First-principles data

With PBEsol, we obtain for Ta$_{3}$TiC$_{2}$ (Pm) a calculated E$_{gap}$ of 0.00 eV.
Calculations on In$_{2}$GaAlP$_{4}$ (I$\bar{4}$) with r²SCAN+D4 yield a V/N of 22.7 A^3/atom.
With r²SCAN, we obtain for KCu$_{3}$S$_{2}$ (P$\bar{3}$m1) a calculated E$_{gap}$ of 1.46 eV. As measured, KCu3S2 (C2/m) has a band gap of 1.46 eV (powder, UV-vis absorption).
Calculations on LaCa (R$\bar{3}$m) with r²SCAN yield a density of 3.728 g/cm^3, an average nearest-neighbor distance ⟨d$_{NN}$⟩ of 3.787 angstrom, a lattice constant a of 3.787 angstrom, a unit-cell edge length c of 19.26 angstrom and a mean La-site bond distance (CN = 12) of 3.835 angstrom.
With r²SCAN+D3(BJ), we obtain for NbZnI$_{4}$ (C2/m) a lowest zone-centre optic mode frequency (negative when imaginary) of 57.65 cm⁻¹.
Calculations on K$_{6}$Au$_{4}$BrCl (I4/mmm) with r²SCAN yield a ΔE$_{f}$ of -0.90 eV atom⁻¹.
With HSE06, we obtain for In3GaAlAs2Sb3 (Cm) a calculated E$_{gap}$ of 0.57 eV.
With PBEsol, we obtain for Ba$_{3}$GaO (Pm$\bar{3}$m) a V/N of 30.6 A^3/atom.
With r²SCAN+rVV10, we obtain for LuIr$_{4}$Au (F$\bar{4}$3m) a ΔE$_{f}$ of -0.23 eV atom⁻¹.
With PET-OMAD-S+D3(BJ) (machine-learned potential), we obtain for LiPbP (P4/nmm) a V/N of 18.9 A^3/atom.
With MACE-MPA-0 (machine-learned potential), we obtain for WMo$_{3}$Ru$_{4}$ (P$\bar{6}$m2) a lowest zone-centre optic mode frequency (negative when imaginary) of 42.70 cm⁻¹.
With PBEsol, we obtain for Ga$_{4}$Se$_{5}$S (Cm) (remark: doubtful) a total (electronic + ionic) dielectric constant of 10.2.
Calculations on Ir$_{2}$Ni (P$\bar{3}$m1) (-2% uniaxial strain along [11-20]) with r²SCAN yield a near-Fermi-level density of states (DOS, window half-width ≈ 0.2 eV) of 1.083 states/eV per atom, an average Fermi velocity of 4.468 10⁵ m/s, a spin polarization near the Fermi level of -23.04 %, a maximum atom-resolved spin moment of 0.554 μ_B, a ΔE vs. the undeformed cell of 8.758 meV per atom and an applied uniaxial stress (σ > 0 for tension) of -11.06 GPa.
Calculations on Ca3Ag2 (P-3m1) with PBEsol yield a product of resistivity and electron mean free path in the ab plane of 16.35 10⁻¹⁶ Ω m², a c-axis resistivity–mean free path product of 14.96 10⁻¹⁶ Ω m², a Poisson's ratio ν$_{H}$ in the Hill approximation of 0.340, a polycrystalline longitudinal sound velocity of 3.488 km s⁻¹, a transverse elastic wave velocity in the polycrystal of 1.716 km s⁻¹ and an elastic Debye temperature θ$_{D}$ of 187.4 K.
With PBEsol, we obtain for Nb$_{2}$TiMo (Fm$\bar{3}$m) (on the lattice of Nb2WMo) an electron-phonon interaction constant lambda of 1.039 and an electron MFP at 300 K of 2.462 nm. As measured, unstrained Nb2TiMo (alloy, Im-3m) has an electron–phonon coupling constant of 0.55 (by McMillan's formula, McMillan formula from Tc and Debye temperature).
Calculations on Cd$_{2}$Hg$_{2}$ZnSe$_{5}$ (R3m) with PBEsol yield a bulk modulus K of 53 GPa.
With LDA, we obtain for Mg$_{2}$GeSiAs$_{4}$ (I$\bar{4}$) a V/N of 23.4 A^3/atom.
With TASK, we obtain for ZnYGaSe$_{2}$STe (P1) (on the lattice of ZnInGaSe2STe) a calculated E$_{gap}$ of 2.63 eV.
Calculations on ZrPdSn (P63/mmc) with r²SCAN yield a density of 9.066 g/cm^3, an average nearest-neighbor distance ⟨d$_{NN}$⟩ of 2.820 angstrom, a lattice constant a of 4.678 angstrom, a unit-cell edge length c of 6.114 angstrom and a shortest interatomic distance involving Pd of 2.701 angstrom. In experiments on ZrPdSn (AgAsMg type, F-43m), the density is 8.32 g/cm³ (powder, X-ray density).
Calculations on Y$_{2}$Ni$_{2}$Ga (Immm) with PET-OMat-S (machine-learned potential) (remark: without LO-TO splitting) yield a highest Γ-point phonon frequency of 203 cm⁻¹.
Calculations on La$_{2}$RuPd (P4/mmm) with PBEsol yield a V/N of 22.5 A^3/atom.
With PET-MAD-S 1.6 (machine-learned potential), we obtain for Cu$_{3}$PS$_{4}$ (P$\bar{4}$3m) (on the lattice of Cu3PSe4) a lowest zone-centre optic mode frequency (negative when imaginary) of 56.79 cm⁻¹.
With r²SCAN, we obtain for Sn$_{2}$GeSi (R3m) (-1.5% biaxial strain in the (0001) plane) a V/N of 27.3 A^3/atom.
Calculations on TiZrSn$_{2}$P$_{2}$ (P4mm) with vdW-DF3-opt1 yield a calculated E$_{gap}$ of 0.00 eV.
With r²SCAN, we obtain for Ga$_{5}$N$_{4}$As (R3m) a ΔE$_{f}$ of -0.36 eV atom⁻¹.
With r²SCAN+SOC, we obtain for Si$_{4}$GeSn$_{3}$ (R3m) (+2% biaxial strain in the (0001) plane, other dimensions held) a near-Fermi-level density of states (DOS, window half-width ≈ 0.2 eV) of 0.120 states/eV per atom.
Calculations on full-Heusler NbFe$_{2}$Al (Fm$\bar{3}$m) (+2% biaxial strain in the (110) plane) with vdW-DF (remark: doubtful: the gap is so narrow that the bands may be crossed or inverted) yield a calculated minimum direct band gap of 0.062 eV.
With r²SCAN, we obtain for ε-Bi$_{2}$O$_{3}$ (Pccn) a V/N of 18.2 A^3/atom. In the lab, it shows a volume of 17.62 Å³/atom (293 K, diffraction).
With SevenNet-l3i5 (machine-learned potential), we obtain for La2Rh4NiPtB2 (No. 139) (remark: without LO-TO splitting) a highest Γ-point phonon frequency of 575 cm⁻¹.
Calculations on rutile GeO$_{2}$ (P4$_{2}$/mnm) (+1% biaxial strain in the (110) plane) with PBEsol yield a V/N of 9.6 A^3/atom. In the lab, unstrained GeO2 (P42/mnm) shows a volume of 9.22 Å³/atom (diffraction).
Calculations on ZnPbTe$_{2}$ (P$\bar{4}$m2) with BLYP (remark: doubtful: the cell and its end members may not have kept one structure) yield a ΔH$_{mix}$ relative to ZnTe (F$\bar{4}$3m) and PbTe (F$\bar{4}$3m) of 67.97 meV per atom.
Calculations on ZrCu$_{2}$Zn (Fm$\bar{3}$m) with optB88-vdW yield a near-Fermi-level density of states (DOS, window half-width ≈ 0.2 eV) of 0.359 states/eV per atom and an average Fermi velocity of 5.351 10⁵ m/s.